Computed values

formula & space group & case & functional & remark & electron-phonon interaction constant lambda & electron mean free path at 300 K [nm] & experimental value \\
\hline
fluorite-type Ga$_2$Pt & Fm$\bar{3}$m & -2% isotropic strain within the (110) plane & GGA-PBEsol & - & 0.686 & 7.554 & - \\
TiVSi$_4$ & F222 & in the unit cell of HfTiSi$_4$ & GGA-PBEsol & - & 0.229 & 10.97 & - \\
AlB2-type ScB$_2$ & P6/mmm & -1.6% isotropic strain within the (10$\bar{1}$0) plane & r²SCAN & - & 0.308 & 14.72 & - \\
fcc Ca & Fm-3m & - & r²SCAN & doubtful & 0.125 & 24.01 & - \\
Cu & Fm-3m & at 16 GPa & r²SCAN & - & 0.107 & 46.99 & Cu (Fm-3m) at ambient pressure: electron–phonon coupling constant 0.13 (tunnelling) \\
ZnAu & Pm$\bar{3}$m & in the unit cell of CuZn & GGA-PBEsol & - & 0.258 & 26.30 & - \\
cubic TaC & - & external pressure of 4 GPa & GGA-PBEsol & - & 0.733 & 5.025 & TaC (Fm-3m) at ambient pressure: electron–phonon coupling constant 0.62 \\
rock-salt NbC & Fm$\bar{3}$m & external pressure of 3 GPa & GGA-PBEsol & - & 0.779 & 4.297 & NbC (rock salt, Fm-3m) at ambient pressure: electron–phonon coupling constant 0.6 (powder, by McMillan's formula, specific heat and Tc with McMillan formula) \\
fluorite-type NiSi$_2$ & - & external pressure of 5 GPa & GGA-PBEsol & - & 0.261 & 13.98 & - \\
B2 GaRu & - & external pressure of 4.5 GPa & r²SCAN & - & 0.419 & 6.591 & - \\
C15 W$_2$Zr & - & +1% isotropic strain within the (110) plane & r²SCAN & - & 0.205 & 15.93 & - \\
Ti & P6/mmm & +1.5% shear, axes [11$\bar{2}$0] and [0001] & GGA-PBEsol & - & 0.474 & 3.170 & unstrained Ti (P63/mmc): electron–phonon coupling constant 0.38 (by McMillan's formula, from Tc and Debye temperature, mu* = 0.13) \\